Calculations on NaBTeO5 (Cc, monoclinic) with r²SCAN yield a formation energy of -1.70 eV/atom.
Calculations on Si2H6ClF (Pc, monoclinic) with r²SCAN+D4 yield a formation energy of -0.59 eV/atom.
With r²SCAN, we obtain for Os3Be8B6 (Cm, monoclinic) a formation energy of -0.10 eV/atom.
Calculations on PbSi2O5 (Pmn21, orthorhombic) with PBE yield a formation energy of -2.34 eV/atom.
Calculations on NaThO(BO3) (P-6m2, hexagonal) with r²SCAN yield a formation energy of -3.08 eV/atom.
Calculations on LiMn2Se2S (Cmc21, orthorhombic) with r²SCAN yield a formation energy of -0.96 eV/atom.
Calculations on La3SbO4Cl4 (Pmm2) with HSE06 yield a formation energy of -2.81 eV/atom.
Calculations on KV4C2O2 (P-3m1, trigonal) with r²SCAN yield a formation energy of -1.30 eV/atom.
With r²SCAN, we obtain for Cs2Al2O(AsO4)2 (P-1, triclinic) a formation energy of -2.25 eV/atom.
Calculations on CsTe4 (P21/c, monoclinic) with r²SCAN+rVV10 yield a formation energy of -0.48 eV/atom.
With r²SCAN, we obtain for Ni3Cu (R-3m, rhombohedral) a formation energy of 0.03 eV/atom.
In experiments on Sm2O3 (α), the formation enthalpy is -1832.2 kJ/mol (298 K). Calculations on Sm2O3 (samarium oxide) (R-3, rhombohedral) with r²SCAN yield a formation energy of -3.61 eV/atom.
Calculations on Ti2Rh2In (P4/mbm, tetragonal) with r²SCAN yield a formation energy of -0.69 eV/atom.
With r²SCAN, we obtain for Sc3Ta5V16 (P-43m, cubic) (no spin) a formation energy of 0.08 eV/atom.
Calculations on Rb3(OH)3·2H2O (Pm, monoclinic) with r²SCAN yield a formation energy of -1.30 eV/atom.
Calculations on TlYSe2 (R-3m, rhombohedral) with r²SCANh yield a formation energy of -1.66 eV/atom.
Calculations on Mn2FeF6 (Cmmm, orthorhombic) with r²SCAN+U yield a formation energy of -2.81 eV/atom.
Calculations on BaNiO2 (Fdd2, orthorhombic) with r²SCAN yield a formation energy of -1.84 eV/atom.
Calculations on RaN2 (C2/c, monoclinic) with r²SCAN yield a formation energy of -0.51 eV/atom.
Calculations on LaPdIn (P-62m, hexagonal) with PBE yield a formation energy of -0.81 eV/atom.
Calculations on Cr2Os3O10 (P42/mnm, tetragonal) with r²SCAN+U yield a formation energy of -1.60 eV/atom.
With r²SCAN, we obtain for NiCo2Se2 (I4/mmm, tetragonal) a formation energy of 0.13 eV/atom.
With PBE, we obtain for Zr8Fe3Sb (P422, tetragonal) a formation energy of -0.23 eV/atom.
Calculations on K2NiF5 (Immm) with r²SCAN+U yield a formation energy of -2.54 eV/atom.
Calculations on Cs2ThI3Cl3 (Pmn21, orthorhombic) with r²SCAN yield a formation energy of -2.07 eV/atom.
With r²SCAN, we obtain for La3MnN3 (Cmcm, orthorhombic) a formation energy of -1.21 eV/atom.
With r²SCAN+rVV10, we obtain for Cs3AuPbGe3 (Pmm2, orthorhombic) a formation energy of -0.33 eV/atom.
With PBE, we obtain for Li3Sb (Fm-3m) a formation energy of -0.64 eV/atom.
Calculations on LaYPS (I41md, tetragonal) with r²SCAN yield a formation energy of -2.13 eV/atom.
With r²SCAN, we obtain for FePd5Si (P4/mmm, tetragonal) a formation energy of -0.41 eV/atom.
As measured, PdF3 (R-3) has a formation enthalpy of -482 kJ/mol. With r²SCAN, we obtain for PdF3 (palladium trifluoride) (R-3c, rhombohedral) a formation energy of -1.46 eV/atom.
With r²SCAN+rVV10, we obtain for TaNCl (Pmmn, orthorhombic) a formation energy of -1.42 eV/atom.